Simulation summary

HfSeS in P2₁/m by HSE => calculated electronic band gap 1.43 eV
HO–Si(μ-CH₂)Si–SH dimer by Quantum ESPRESSO (PBE, equivalent core) => Si 2p core-level shift of the left atom 0.81 eV, Si 2p XPS shift of the right-hand atom 0.69 eV
Pr₂Pt in Pnma by r²SCAN => atomic volume 28.1 Å³ per atom
CsPd3Pb5 in P6/mmm by r²SCAN => magnetization M 0.00 Bohr magnetons per atom
primitive tetragonal ErRh₄B₄ by r²SCAN => atomic volume 11.5 Å³ per atom [experiment: volume 11.48 Å³/atom (diffraction)]
LuCu₂Si₂(103) in I4/mmm by r²SCAN => NH₃ adsorption energy ΔE_ads in the molecular state from r2SCAN -1.13 eV
DyMgPd in P6̄2m by r²SCAN => formation energy per atom -0.70 eV atom⁻¹
Ru: the Ru(0001) surface with 1 C and 3 O added, structure 670a8a by r²SCAN => net change in energy since the start -0.52 eV
ThCu₂P₂ in P3̄m1 by r2SCAN+rVV10 => D_calc 7.82 g/cm³, formation energy with respect to competing phases 37 meV/atom, cohesive energy Ec 5.21 eV atom⁻¹
20 nm of Si with 7×10²⁰ cm⁻³ P on 1×10¹⁸ cm⁻³ In, after 0.0033 s at 1250 °C by r2SCAN solubility by mass action in a pair-diffusion simulation => activated dopant concentration at the surface 33.4 10¹⁹ cm⁻³
oxygen-bridged dimer H₃CO–Si–O–Si(CH₂)–NH₂ by GGA-PBE => steric and strain contribution to the energy 1.04 eV per dimer
PrAlH₆ in R3̄m by r²SCAN => atomic volume 9.4 Å³ per atom
LaAlSi in I41md, (112) surface by r²SCAN => surface formation energy 1.04 J/m2
threefold F in HfO2, 3.2 nm on 1.3 nm of SiO2 with a dipole of +0.2 V by HSE06 trap levels in a multiphonon trap-assisted tunnelling and Tsu-Esaki device model => log₁₀[Jg/(A/cm²)] -4.36
Na₂MoO₄ in Fd3̄m by r²SCAN => stabilisation energy of the self-trapped hole relative to the delocalised hole 0.64 eV, self-trapped hole level depth 1.63 eV
Os₄B₅ in P6̄m2 by r²SCAN => D_calc 15.22 g/cm³, formation energy with respect to competing phases -5 meV/atom, cohesive energy Ec 7.32 eV atom⁻¹, density of states at the Fermi energy 0.18 per eV per atom
LuTa₈Ru in P4/nmm by r²SCAN => atomic volume 18.5 Å³ per atom
PX-phase PbTiO₃ by HSE => calculated min. direct gap 3.45 eV
GdY₂Zn₃ in P4/mmm by r²SCAN => maximum local magnetic moment 7.30 μB, spontaneous magnetization 0.68 T, Fermi-level spin polarization magnitude 1 %, E(lowest non-FM order) − E(FM) 11 meV per magnetic atom
BAs, doped with 10^19.6 cm⁻³ Be, grown at 900 °C with anion share 0.5 by HSE (25% exact exchange, 33% in cubic BN) => EA − EV 0.0488 eV
1T-PtTe₂ by r2SCAN+rVV10 => D_calc 9.97 g/cm³, formation energy with respect to competing phases -80 meV/atom, cohesive energy Ec 4.14 eV atom⁻¹, density of states at the Fermi energy 0.40 per eV per atom [experiment: density 10.16 g/cm³ (moncheite)]
Ca₂HgBr₆ in C2/m by rev-vdW-DF2 => formation energy per atom -1.53 eV atom⁻¹
AcRh(010) in Cmcm by GGA-PBE => surface formation energy 0.56 J/m2
KSb(BO₃)₂ in R3̄ by HSE => calculated electronic band gap 5.45 eV